With DFT-r2SCAN, we obtain for Mn₂Ni₉Al (P4/mmm, #123) a cell volume per atom of 11 Å3/atom.
With DFT-r2SCAN, we obtain for YPd₂B₂C (I4/mmm, #139) a shear modulus of 65.6 GPa, a tensile modulus of 176 GPa, a Poisson's ratio σ of 0.34, a theoretical density of 7.33 g/cm3, a bulk modulus B of 183 GPa and a universal anisotropy of 0.64.
With DFT-r2SCAN, we obtain for La₂CrPt₃As₄ (P4̄m2, #115) an absolute value of the spin moment μS at the Cr site (SOC included) of 3.50 Bohr magnetons.
Calculations on GdCrO₄ (I4₁22, #98) with r²SCAN+U yield a net magnetic moment μ of 1.3 μ_B/atom. Measurements on GdCrO4 (I41/amd) find a saturation moment per atom of 1.312 μB (powder, 4 K, SQUID magnetometry at 9 T).
Calculations on Y₅Pt₂O₁₂ (C2/m, #12) with DFT-r2SCAN yield a net magnetic moment μ of 0.1 μ_B/atom.
With DFT-r2SCAN, we obtain for BaPd(IO3)4 (P1) a second-order elastic constant C24 of 2.4 GPa, a second-order elastic constant C25 of 1.7 GPa, a second-order elastic constant C26 of -2.2 GPa, a second-order elastic constant C34 of 0.9 GPa, a second-order elastic constant C35 of 4.8 GPa and a second-order elastic constant C36 of -2.2 GPa.
Calculations on Y6AuBi2 (P-62m) with r²SCAN+rVV10 yield an average QTAIM atomic volume of Y of 20.8 Å3, an average QTAIM atomic volume of Au of 42.2 Å3 and an average QTAIM atomic volume of Bi of 45.1 Å3.
Calculations on Zr₂WAl₃ (R3̄m, #166) with DFT-r2SCAN yield an orbital-resolved DOS at EF for Zr 4d (eV⁻¹ per Zr atom) of 1.23, an orbital-resolved DOS at EF for W 5d (eV⁻¹ per W atom) of 0.76 and an orbital-resolved DOS at EF for Al 3p (eV⁻¹ per Al atom) of 0.17.
Calculations on Sc₃RuCu₂ (P4/mmm, #123) with DFT-r2SCAN yield an occupation n_3d per Sc atom of 1.9, a barycentre of the filled part of the Sc 3d band referenced to the Fermi energy of -1.99 eV, an occupation n_4d per Ru atom of 7.6, a barycentre of the filled part of the Ru 4d band referenced to the Fermi energy of -2.09 eV, an occupation n_3d per Cu atom of 9.7 and a barycentre of the filled part of the Cu 3d band referenced to the Fermi energy of -3.36 eV.
Calculations on PbHg2S2I2 (P4/mbm) with r²SCAN+rVV10 yield a basal-plane hole effective mass of 3.4 m0 and a c-axis hole mass mh,c of 0.82 m0.
With DFT-r2SCAN, we obtain for La₂RhIn₈ (P4/mmm, #123) a Vzz at the La nucleus of 0.24 ×10²¹ V/m², a (Vxx − Vyy)/Vzz at the La site of 0.00, an abs(CQ) for La of 1.19 MHz and a highest ν_NQR(La) of 0.255 MHz.
Calculations on CeScSb (I4/mmm, #139) with r²SCAN+rVV10 yield an occupation n_5d per Ce atom of 2.2, a barycentre of the filled part of the Ce 5d band referenced to the Fermi energy of -2.03 eV, an occupation n_4f per Ce atom of 1.2, a barycentre of the filled part of the Ce 4f band referenced to the Fermi energy of -0.48 eV, an occupation n_3d per Sc atom of 1.9 and a barycentre of the filled part of the Sc 3d band referenced to the Fermi energy of -1.35 eV.
With DFT-HSE06, we obtain for SrIrPdGaSn (P4/nmm, #129) a calculated bandgap energy of 0.0 eV.
Calculations on Mg₂WRh₃ (P4/mmm, #123) with DFT-r2SCAN yield an ε″ (interband, 3 eV) of 13 and an ε″ (interband, 5 eV) of 8.8.
Calculations on YbCuBi (P6₃/mmc, #194) with DFT-r2SCAN yield a Vzz at the Cu nucleus of 4.20 ×10²¹ V/m², a (Vxx − Vyy)/Vzz at the Cu site of 0.00, an abs(CQ) for Cu of 22.3 MHz, a highest ν_NQR(Cu) of 11.2 MHz, a Vzz at the Bi nucleus of -19.4 ×10²¹ V/m² and a (Vxx − Vyy)/Vzz at the Bi site of 0.00.
With DFT-r2SCAN, we obtain for La2NiPt4Si3 (P-4m2) a net magnetic moment μ of 0.0 μ_B/atom.
With DFT-HSE06, we obtain for Na₂LiCrCl₆ (R3, #146) a calculated smallest direct gap of 4.06 eV.
With DFT-r2SCAN, we obtain for BaMg₂O₃ (Immm, #71) a m*_DOS (electrons) of 0.60 m0, a CB effective density of states at room temperature of 1.2e+19 cm^-3, an energy offset of the second conduction band from the first of 2.13 eV, an effective mass of a hole (m*h) of 1.2 m0, a valence band DOS mass of 1.3 m0 and a VB effective density of states at room temperature of 3.7e+19 cm^-3.
Calculations on NpH2 (Fm-3m) with DFT-r2SCAN yield a spectral position of the reflectivity minimum of 720 nm and a reflectance at the dip of 32 %.
Calculations on LaCu6Ge2 (P4/mmm) with DFT-r2SCAN yield a bulk elastic modulus of 113 GPa.
Calculations on half-Heusler HfNiPb with DFT-r2SCAN yield a Hf–Ni nearest-neighbor distance of 2.67 Å and a Ni–Pb nearest-neighbor distance of 2.67 Å.
With DFT-r2SCAN, we obtain for In₄Sb₂S₉ (P3̄c1, #165) an energy separation between the two highest valence bands of 0.08 eV.
With DFT-r2SCAN, we obtain for Y2Pt3Ge (R-3m) an orbital-resolved DOS at EF for Y 4d (eV⁻¹ per Y atom) of 0.41, an orbital-resolved DOS at EF for Pt 5d (eV⁻¹ per Pt atom) of 0.17, an orbital-resolved DOS at EF for Ge 4s (eV⁻¹ per Ge atom) of 0.042 and an orbital-resolved DOS at EF for Ge 4p (eV⁻¹ per Ge atom) of 0.27.
With DFT-r2SCAN, we obtain for BaLu2O4 (Pnma) a shear modulus of 70.9 GPa, a tensile modulus of 181 GPa, a Poisson's ratio σ of 0.28, a theoretical density of 8.82 g/cm3, a bulk modulus B of 135 GPa and a universal anisotropy of 0.11.